Calculated properties

| Formula | Symmetry | Theory | Remark | Result | expt. |
|---|---|---|---|---|---|
| FeSiO3 | Pbca | PBEsol | it relaxed far from the starting structure | a-axis length 5.287 Å; lattice constant b 18.973 Å; c-axis lattice parameter 8.747 Å | a = 5.236 Å (293 K, powder X-ray diffraction, on the paper's own axes) |
| scheelite-type KIO4 | - | r2SCAN+D4 | - | a-axis length 5.708 Å; c-axis lattice parameter 12.392 Å | a = 5.726, c = 12.607 Å (single crystal, 297 K, single-crystal X-ray diffraction) |